Compound & Symmetry & System & Functional & Result & observed \\
\hline
Mn2Co3Ni(130) surface & Cmmm & - & DFT (r2SCAN) & surface energy γ 2.31 J/m² & - \\
K2La4O4Te3 & I4/mmm & - & DFT (r2SCAN) & B0 46 GPa & - \\
Ce3Y5O13 & R-3 & - & DFT (r2SCAN) & B0 152 GPa & - \\
CaHg5Zn2S8 & P-42m & - & DFT (r2SCAN) & E_f -0.63 eV per atom & - \\
C4S6 & P2_1/c & - & r2SCAN+rVV10 & theoretical density 2.10 g/cm³; decomposition energy ΔEd (compound minus competing phases) 315 meV/atom; cohesion energy 4.61 eV per atom & - \\
LiMg6Ni(101) surface & I4/mmm & spin-unpolarized & DFT (r2SCAN) & surface energy γ 0.90 J/m² & - \\
Fe2CoGa & F-43m & - & DFT (r2SCAN) & volume per atom 11.8 Å³/atom & Fe2CoGa (Fm-3m): volume 11.99 Å³/atom (diffraction) \\
Ti4CuAu3 & P4mm & - & DFT (r2SCAN) & E_f -0.39 eV per atom & - \\
In3Sn2Te6 & R-3m & - & r2SCAN+rVV10 & net magnetization 0.00 μB per atom & - \\
Cs3Sc8Zr4O8N8 & R-3m & - & r2SCAN+rVV10 & shear modulus 37 GPa; elastic modulus (E) 102 GPa & - \\
Mg3Hf4Co4Cu3Sb7 & R3 & - & DFT (r2SCAN) & E_f -0.45 eV per atom & - \\
Mg4Be6O(PO4)6 & P23 & - & DFT (r2SCAN) & theoretical density 2.46 g/cm³; decomposition energy ΔEd (compound minus competing phases) 54 meV/atom; cohesion energy 5.68 eV per atom & - \\
KCr27S42 & P-3 & - & DFT (r2SCAN) & E_f -0.99 eV per atom & - \\
Y2Pd2O5 & P4_2/m & - & hybrid DFT (HSE06) & calculated direct gap Eg^dir 3.16 eV; calculated SOC-corrected band gap 2.98 eV & - \\
Ba6Y6RhPd24Zn8 & Amm2 & - & DFT (r2SCAN) & net magnetization 0.00 μB per atom & - \\
β-Sb2O3 & - & - & r2SCAN+rVV10 & shear modulus 30 GPa; elastic modulus (E) 69 GPa & - \\
FeSbO4 & I4_1md & - & hybrid DFT (HSE06) & calculated band gap 2.86 eV & - \\
ordered Rh2Hg0.5Zn0.5Te & P4mm & - & DFT (r2SCAN) & calculated band gap 0.00 eV & - \\
Co2MnSn(110) surface & Fm-3m & - & DFT (r2SCAN) & E_ads(O) from r2SCAN -0.77 eV & - \\
cristobalite SiO2 & P4_12_12 & - & r2SCAN+rVV10 & E_f -3.04 eV per atom & formation enthalpy -906 kJ/mol (α-cristobalite, 298 K) \\
Ba2TiO4 & Fmm2 & - & DFT (r2SCAN) & E_f -3.27 eV per atom & Ba2TiO4 (P21/c): formation enthalpy -2243 kJ/mol \\
Ti2TaO2N3 & Cmcm & (010) surface & DFT (r2SCAN) & IP 6.28 eV & - \\
Ag7MnTiV7O8F32 & P1 & - & DFT (r2SCAN) & shear modulus 13 GPa; elastic modulus (E) 35 GPa & - \\
ZnAl2SiN4 & Pc & - & hybrid DFT (HSE06) & calculated band gap 5.08 eV & - \\